- GaNbCo2 (space group P4/mmm): r2SCAN+rVV10 cell volume per atom 13.1 Å3/atom [lab value: GaNbCo2 (Fm-3m): volume 13.17 Å³/atom (diffraction)]